Simulation summary

According to EAM (force field), Ag3Co3Mo2 [Amm2, no. 38] has a volume of 14.9 Å³/atom.
At the DFT-PBEsol level, Ga2GeO5 [Pnnm, no. 58] (at a pressure of 5 GPa) shows a volume of 11.9 Å³/atom.
According to PET-OMat-S (machine-learned potential), CdZrO3 [R-3] (at 6 GPa) has a volume of 13.1 Å³/atom.
At the MACE-MPA-0 (machine-learned potential) level, AgNiPt2Si4 [Pm, no. 6] shows a volume of 14.8 Å³/atom.
According to MS1, SbTi2 [P63/mmc, no. 194] has a volume of 18.1 Å³/atom.
At the r2SCAN+D3(BJ) level, C10H4Cl5NO2S [P-1] (-1% uniaxial strain along [001]) shows a volume of 15.0 Å³/atom. As measured, unstrained C10H4Cl5NO2S (P-1) has a volume of 15.86 Å³/atom (294 K, diffraction).
At the DFT-r2SCAN level, Co4Rh [I4/m, no. 87] (at a pressure of 4 GPa) shows a volume of 11.4 Å³/atom.
At the DFT-r2SCAN level, AlAu3O6 [P-1, no. 2] shows a volume of 12.2 Å³/atom.
At the SG4 level, Hf2PdSbTi4 [Pm, no. 6] shows a volume of 17.6 Å³/atom.
According to SCAN+rVV10, Ti3AlN [Pm-3m] has a volume of 13.9 Å³/atom.
According to DFT-HSE06, Pb5Se6Sn [P-3m1, no. 164] (+1% [0001] uniaxial strain) has a volume of 29.1 Å³/atom.
According to DFT (LDA), Tl2O [R-3m] (-0.75% uniaxial strain along [11-20]) has a volume of 21.5 Å³/atom. Experiment gives unstrained Tl2O (R-3m) a volume of 22.51 Å³/atom (diffraction).
According to PET-OMat-S+D3(BJ) (machine-learned potential), Ga2Te5 (digallium pentatelluride) [I4/m, no. 87] has a volume of 30.3 Å³/atom.
According to optPBE-vdW, BiLa4Mg4O2Sb3 [Amm2, no. 38] has a volume of 24.1 Å³/atom.
According to r2SCAN+SOC, NbV2Si [Ama2] (+0.5% biaxial strain in the (100) plane) has a volume of 14.2 Å³/atom.
At the DFT-PBEsol level, IrAg7 [Fm-3m] shows a volume of 16.2 Å³/atom.
At the PET-OMat-S (machine-learned potential) level, CoFe5MnPt [Amm2, no. 38] shows a volume of 12.4 Å³/atom.
At the EAM (force field) level, Al3Co3Ti2 [R-3m, no. 166] shows a volume of 14.7 Å³/atom.
According to r2SCAN+rVV10, Mo3B2 [P4/mbm] has a volume of 11.3 Å³/atom.
At the DFT-PBEsol level, PSb3Ti [Pm, no. 6] (+1% [010] uniaxial strain) shows a volume of 23.5 Å³/atom.
According to DFT-PBEsol, TlAsP2Te6 [P21] has a volume of 29.3 Å³/atom.
According to PET-OMat-S (machine-learned potential), Fe5GaV4 [P4/mmm, no. 123] has a volume of 11.9 Å³/atom.
According to MACE-MPA-0 (machine-learned potential), CoNi2 [P-3m1, no. 164] has a volume of 11.0 Å³/atom.
According to PET-OMat-S (machine-learned potential), AsMnSr [P4/nmm, no. 129] (at a pressure of 4.5 GPa) has a volume of 20.8 Å³/atom.
According to DFT-PBEsol, CSi7Sn4 [Pm, no. 6] has a volume of 22.1 Å³/atom.
At the MS-PBEl level, Bi2CdSn [Fm-3m, no. 225] (at a pressure of 6 GPa) shows a volume of 25.6 Å³/atom.
According to PET-OMat-S (machine-learned potential), Co2MgZr [Fm-3m, no. 225] (+4.5% (110) biaxial strain) has a volume of 15.4 Å³/atom.
According to DFT-PBEsol, CdGeMn2O6 [R3, no. 146] has a volume of 10.6 Å³/atom.
According to r2SCAN+rVV10, C12H4I4O2S4 [P-1, no. 2] (-0.5% (100) biaxial strain) has a volume of 16.5 Å³/atom. In experiments on unstrained C12H4I4O2S4 (P-1), the volume is 17.76 Å³/atom (300 K, diffraction).
At the GFN1-xTB (tight binding) level, GaAl5P4As2 [Cm] (-2% biaxial strain in the (001) plane) shows a volume of 21.1 Å³/atom.
At the optB88-vdW level, CaCl6CsSb [P312, no. 149] (-0.5% (0001) biaxial strain) shows a volume of 35.1 Å³/atom.
At the rev-vdW-DF2 level, β-V2O5 [P21/m] (+2% biaxial strain in the (001) plane) shows a volume of 11.7 Å³/atom. In experiments on unstrained V2O5 (Pmmn), the volume is 12.65 Å³/atom (diffraction).